Calculated properties

Calculations on Fe3CoB2 (Fmm2) with r²SCAN yield a K_0 of 246 GPa.

Calculations on VNi4Si (Pmn21) with r²SCAN yield a volume per atom of 10.9 A^3/atom.

With r²SCAN, we obtain for alpha-Sr2CrO4 a volume per atom of 12.8 A^3/atom. In the lab, Sr2CrO4 (Pna21) shows a volume of 14.80 Å³/atom (diffraction).

With r2SCAN+D4, we obtain for As5N2S8Cl5 (P1) a magnetic moment of 0.00 μ_B/atom.

Calculations on Na2OsVO6 (C2/m) with r2SCAN+U yield a calculated bandgap energy of 0.00 eV.

With vdW-DF-cx, we obtain for LiCu2TaSe4 (I-42m) a calculated difference between the minimum direct gap and the fundamental band gap of the freestanding monolayer of 0.09 eV, a single-layer E_vac − E_VBM (E_vac − E_F for a metal) of 5.46 eV, a vacuum level offset ΔE_vac between the two sides of an isolated layer of 0.00 eV, a calculated bandgap difference ΔE_g (isolated layer minus bulk crystal) of 0.23 eV and a net sheet magnetisation of a free-standing layer of 0 μB per nm².

Calculations on the antiperovskite Ba3SnO (110) surface with GGA-PBE yield a WF of 1.63 eV.

With r²SCAN, we obtain for TlBF4 (Pnma) a calculated bandgap energy of 6.13 eV.

Calculations on CsTlCd2Cl6 (P-6m2) with r²SCAN yield a volume per atom of 29.4 A^3/atom.

Calculations on Sr2PtSe (Fm-3m) with r2SCAN+rVV10 yield a magnetic moment of 0.00 μ_B/atom.

With r2SCAN+U, we obtain for Li2CaCr2F8 (P422) a density of 3.36 g/cc.

Calculations on EuAl2Te4 (I422) with r²SCAN yield a ΔH_f of -0.97 eV/atom.

With HSE, we obtain for Fe3AlO6 (Pna21) a magnetic moment of 0.00 μ_B/atom.

Calculations on AgIn5Po8 (P-42m) with r2SCAN+rVV10 yield a density of 7.40 g/cc, an E_compound − E_competing phases of 8 meV per atom and an E_coh of 2.80 eV/atom.

With HSE, we obtain for TlBiXeO2 (Cmcm) a calculated bandgap energy of 3.32 eV.

With r²SCAN, we obtain for NaAlSiO4 (Pnma) a ΔH_f of -2.81 eV/atom. Measurements on NaAlSiO4 (nepheline, P63) find a formation enthalpy of -504 kcal/mol (298 K).

With HSE, we obtain for AgI (P3m1) a calculated smallest direct gap of 1.96 eV. As measured, AgI (P63mc) has a band gap of 2.8 eV.

With PBEsol+DMFT at 600 K with U = 6.1 eV, we obtain for TiFeNi2 (P4/mmm) (u: 6.1, kelvin: 600) a percentage of magnetic-ion-derived states at the poorer edge of the DMFT gap E_g, reported as 0 if E_g is zero or set by a wide band of 0.0 %.

With HSE06+D3, we obtain for FeOCl-type ZrNCl a calculated smallest direct gap of 2.94 eV, a density of 4.11 g/cc and an E_compound − E_competing phases of 72 meV per atom. As measured, ZrNCl (R-3m) has a smallest direct gap of 3.4 eV (at an unstated temperature, by optical absorption).

With r²SCAN, we obtain for ScNi2BeZn2 (P6/mmm) a magnetic moment of 0.00 μ_B/atom.

Calculations on HfBe2 (P6/mmm) with r²SCAN yield a density of 8.33 g/cc, an E_coh of 4.85 eV/atom and an electronic DOS g(E_F) of 0.49 per eV per atom. Experimentally, HfBe2 (P6/mmm) has a density of 8.322 g/cm³ (X-ray density).

Calculations on SrCO3 (R32) with GGA-PBE yield a volume per atom of 14.9 A^3/atom. Measurements on SrCO3 (Pnma) find a volume of 12.95 Å³/atom (diffraction).

With GW (G₀W₀@r2SCAN), we obtain for Ca2Al2O5 (Pmc21) (start: r²SCAN) a calculated bandgap energy of 6.10 eV.

With r2SCAN linear response, Monte Carlo, we obtain for Ac2CoCrO6 (R-3) (transition: Curie) a Curie temperature from linear response of 147 K.

With GGA-PBEsol, we obtain for Na4GeO4 (P-43m) a ΔH_f of -1.41 eV/atom.

With r²SCAN, we obtain for Li3Mn2OsO6 (C2/m) a volume per atom of 9.6 A^3/atom.

Calculations on WRe2Al (Fm-3m) with r²SCAN yield a modulus of rigidity of 135 GPa and a Young's modulus of elasticity of 354 GPa.

With r2SCAN+D4, we obtain for (C4H8S2)(Br2) (C2/m) a density of 2.11 g/cc and an E_compound − E_competing phases of 77 meV per atom.

With PBEsol+DMFT at 600 K, we obtain for FeTaO4 (I41md) (double counting: following, kelvin: 600) a percentage of magnetic-ion-derived states at the poorer edge of the DMFT gap E_g, reported as 0 if E_g is zero or set by a wide band of 7 %.

Calculations on LuYPt2In (P42/mnm) with r²SCAN yield a calculated bandgap energy of 0.00 eV.

With HSE, we obtain for Cs3NbSe4 (I-43m) a calculated smallest direct gap of 2.84 eV and a density of 3.98 g/cc.

Calculations on GeI2 (R-3m) with r2SCAN+D4 yield a density of 4.95 g/cc and an E_compound − E_competing phases of -25 meV per atom.